When trigonal WTi2SiC4 [P3m1] is calculated with hybrid DFT (HSE06), the computed band gap is 0.00 eV. When trigonal PtNiSi [P3m1] (+1.2% uniaxial strain along [1-100]) is calculated with hybrid DFT (HSE06), the computed band gap is 0.00 eV. In the lab, unstrained PtNiSi (P-62m) shows a band gap of 0 eV (metallic, no gap). We ran DSH+SOC on rhombohedral Rb2LuGaCl6 [R-3] and found that its computed band gap is 5.93 eV. When orthorhombic CoVO3 [Cmcm] is calculated with MVS, the computed band gap is 0.22 eV.